First-principles data

compound & space group & case & method & remark & result & expt. \\
\hline
tungsten germanide (W$_{3}$Ge) & Pm$\bar{3}$n, no. 223 & lattice fixed to that of Cr$_{3}$Ge & SevenNet-l3i5 (machine-learned potential) & - & minimum optical phonon frequency ω$_{min}$ at the Γ point (imaginary modes negative) 113.0 cm⁻¹ & - \\
CuAu-I Ga$_{0.5}$Al$_{0.5}$As & - & pressurized to 8 GPa & HSE06 & - & average volume per atom 20.9 Å3/atom & - \\
ordered Ba$_{0.5}$Sr$_{1.5}$MgAs$_{2}$ & Cm, no. 8 & lattice fixed to that of BaSr$_{3}$Mg$_{2}$P$_{4}$ & evGW@r2SCAN & - & computed energy band gap 1.81 eV & - \\
Pd9Ag2Au & P-3m1 & - & EAM (force field) & - & bulk modulus 175 GPa & - \\
Ca2IrGaN & P4/mmm & - & rMS-RPBEl & - & average volume per atom 19.7 Å3/atom & - \\
α-HgS & - & uniaxial [0001] strain of -0.75% & evGW0@r2SCAN & - & computed energy band gap 2.50 eV & unstrained HgS (P3221): band gap 2.0 eV \\
W$_{3}$S$_{8}$O & Cmmm, no. 65 & - & r2SCAN+SOC & - & average volume per atom 26.3 Å3/atom & - \\
Mo-Ir-Pt compound Mo$_{4}$Ir$_{3}$Pt & Cmm2, no. 35 & - & PBEsol & - & resistivity ρ at 300 K 11.0 μΩ cm & - \\
K$_{2}$HfCl$_{2}$I$_{4}$ & C2/m, no. 12 & uniaxial [001] strain of +2.4% & RS-DDH & - & computed minimum vertical band gap 4.097 eV & - \\
MgScHf2N & P4/mmm & - & PBEsol & without LO-TO splitting & ω$_{max}$(Γ) 540 cm⁻¹ & - \\
ordered Ga$_{0.4}$Al$_{0.6}$As & R3m, no. 160 & pressurized to 4 GPa & LDA & - & computed energy band gap 1.26 eV & - \\
Ba-Pd-Pt-Ag compound BaPd$_{2}$Pt$_{2}$Ag & Imm2, no. 44 & - & SevenNet-0 (machine-learned potential) & - & average volume per atom 19.9 Å3/atom & - \\
CaSr4Se3S2 & Cm & - & r2SCAN & - & heat of formation -2.40 eV per atom & - \\
hafnium selenide (HfSe$_{3}$) & P2$_{1}$/m, no. 11 & +1.5% strain along the [010] axis, no transverse cell relaxation & HISS & - & computed energy band gap 1.39 eV & unstrained HfSe3 (P21/m): band gap 1.02 eV \\
Ga2AlSb3 & I-4m2 & +1.2% uniaxial strain along [100] & SCAN0 & - & computed energy band gap 1.46 eV & - \\
Mo-Pt compound MoPt$_{3}$ & Pmmn, no. 59 & (100) biaxial strain, ε$_{∥}$ = +1.6%, ε$_{⊥}$ = 0 & r2SCAN & - & minimum optical phonon frequency ω$_{min}$ at the Γ point (imaginary modes negative) 79.09 cm⁻¹ & - \\
zinc selenide (ZnSe) & R3m, no. 160 & +2% equibiaxial strain in (0001) & r2SCAN & - & minimum optical phonon frequency ω$_{min}$ at the Γ point (imaginary modes negative) 45.00 cm⁻¹ & - \\
In3Al2N4As & R3m & -3% biaxial strain in the (10-10) plane, other dimensions held & PBEsol & - & average nearest-neighbor distance ⟨d$_{NN}$⟩ 2.008 Å; shortest In nearest-neighbour distance 2.095 Å; longest In bond length in the first coordination shell 2.145 Å & - \\
In7NSb6 & R3m & - & r2SCAN & - & computed energy band gap 0.00 eV & - \\
CsRbTe & P4/nmm & -3% biaxial strain in the (001) plane & DD-RSH-CAM & - & computed minimum vertical band gap 3.727 eV & - \\
LaHS$_{2}$ & P2$_{1}$/m, no. 11 & uniaxial [100] strain of -3% & PBEsol & - & minimum optical phonon frequency ω$_{min}$ at the Γ point (imaginary modes negative) -179.4 cm⁻¹ & - \\
palladium zinc oxide (Pd$_{3}$ZnO$_{6}$) & Cmmm, no. 65 & - & PET-OMat-S (machine-learned potential) & - & polycrystalline shear modulus in the Voigt-Reuss-Hill approximation 60.46 GPa; Young's modulus (Voigt–Reuss–Hill average) 162.3 GPa; VRH Poisson's ratio 0.343; isotropic aggregate V$_{P}$ 5.988 km/s; polycrystalline transverse sound velocity 2.930 km/s; elastic Debye temperature θ$_{D}$ 436.2 K & - \\
calcium magnesium sulfide (CaMgS$_{2}$) & Cmcm, no. 63 & - & PET-MAD-S 1.6 (machine-learned potential) & - & average volume per atom 22.3 Å3/atom & - \\
TiWAl & I4mm & - & PBEsol & - & mean density of states in a window of roughly ±0.2 eV centred on E$_{F}$ 1.035 states/eV per atom; Fermi velocity averaged over the Fermi surface 2.361 10⁵ m/s; polycrystalline shear modulus in the Voigt-Reuss-Hill approximation 42.94 GPa; Young's modulus (Voigt–Reuss–Hill average) 118.7 GPa; C$_{11}$ 205.8 GPa; C$_{12}$ 201.0 GPa & - \\
AgSbS2 & Pnma & - & HSE06+D3(BJ) & - & average volume per atom 22.2 Å3/atom & AgSbS2 (C2/c): volume 23.17 Å³/atom (diffraction) \\
Ba$_{2}$SeH$_{2}$ & I4/mmm, no. 139 & - & PBEsol & - & computed minimum vertical band gap 2.045 eV & - \\
Cd3MgO4 & Pmmm & on the lattice of Ca3MgO4 & r2SCAN+D4 & - & computed minimum vertical band gap 0.449 eV & - \\
Be$_{3}$Mg$_{3}$S$_{5}$Te & P3m1, no. 156 & - & SCAN+rVV10 & - & hole effective mass (harmonic mean over directions) 0.377 m₀ & - \\
zinc oxide (ZnO) & - & - & r2SCAN & - & average lattice thermal conductivity at 300 K 48.00 W/m·K; lattice thermal conductivity κ$_{⊥}$ (normal to c) at 300 K 45.37 W/m·K; κ$_{L}$ along the c axis at 300 K 53.26 W/m·K; average lattice thermal conductivity of the isotopically pure crystal at 300 K 53.37 W/m·K & thermal conductivity 54 W/(m K) (wurtzite, 300 K), thermal conductivity 60 W/(m K) (wurtzite, in the basal plane), thermal conductivity 54 W/(m K) (single crystal, along c, 300 K) \\
K$_{2}$SCl$_{4}$IBr & I4, no. 79 & - & r2SCAN-L & - & alloy formation enthalpy from the I4/m parent compounds K$_{2}$SCl$_{4}$Br$_{2}$ and K$_{2}$SCl$_{4}$I$_{2}$ 5.549 meV per atom & - \\
SrZn2AlGe & I4mm & - & PBEsol & - & heat of formation -0.35 eV per atom & - \\
In$_{3}$SbP$_{2}$As$_{2}$ & Amm2, no. 38 & - & HSE06 & - & minimum optical phonon frequency ω$_{min}$ at the Γ point (imaginary modes negative) 30.69 cm⁻¹ & - \\